| compound | space group | system | method | remark | result | expt. |
|---|---|---|---|---|---|---|
| CrBiO3 | R32, No. 155 | - | PBE+U | - | directionally averaged hole effective mass (harmonic mean) 1.070 mₑ; maximum site-projected spin moment 2.948 μB | CrBiO3 (monoclinic distorted perovskite, C2/c): ordered moment = 2.55 μB (powder, for Cr, neutron diffraction) |
| La2Zr2O7 | Fd-3m | - | r2SCAN | doubtful | directionally averaged hole effective mass (harmonic mean) 0.829 mₑ | - |
| Pb2ZrTiO6 | P4/mmm | - | PBEsol | - | directionally averaged hole effective mass (harmonic mean) 0.431 mₑ | - |
| HgCuAgI4 | P222, No. 16 | - | optB88-vdW+U | - | directionally averaged hole effective mass (harmonic mean) 0.456 mₑ | - |
| MoW3S8 | Imm2, No. 44 | [100], [010] shear strain component = +2.25% | PBE+D3(BJ) | - | directionally averaged hole effective mass (harmonic mean) 0.656 mₑ; E(ε) − E(0) 0.588 meV atom⁻¹; τ 0.471 GPa | - |
| Cu2BrI | R3m | - | r²SCAN+rVV10 | - | directionally averaged hole effective mass (harmonic mean) 0.503 mₑ | - |
| PAsO4 | Pnma, No. 62 | ε_biax = -1.6% in the (001) plane | PBE+rVV10L | - | directionally averaged hole effective mass (harmonic mean) 2.575 mₑ | - |
| SnS | - | sheet | PBE+SOC | - | directionally averaged hole effective mass (harmonic mean) 0.237 mₑ | - |
| Al2GaAs3 | Imm2, No. 44 | - | PBEsol | - | directionally averaged hole effective mass (harmonic mean) 0.183 mₑ | - |
| CsLiTa2O6 | Amm2 | - | PBE | - | directionally averaged hole effective mass (harmonic mean) 1.691 mₑ | - |
| VBr2 | P-3m1 | - | PBE+D3(BJ) | not the ground state; doubtful | directionally averaged hole effective mass (harmonic mean) 2.926 mₑ | - |
| Al5AgS8 | F-43m, No. 216 | under 3 GPa | optB88-vdW | - | directionally averaged hole effective mass (harmonic mean) 0.995 mₑ | - |
| alpha-Si3N4 | - | ε_biax = +1% in the (0001) plane | PBE | doubtful | directionally averaged hole effective mass (harmonic mean) 1.371 mₑ; E(ε) − E(0) 3.018 meV atom⁻¹ | - |
| NaO | Immm, No. 71 | - | PBE | - | directionally averaged hole effective mass (harmonic mean) 2.924 mₑ | - |
| Zn5S4Se | I-4m2 | -1.2% biaxial strain in the (001) plane | mBJ | - | directionally averaged hole effective mass (harmonic mean) 0.584 mₑ | - |
| CsMgF3 | Pm-3m | - | LDA | - | directionally averaged hole effective mass (harmonic mean) 1.303 mₑ | - |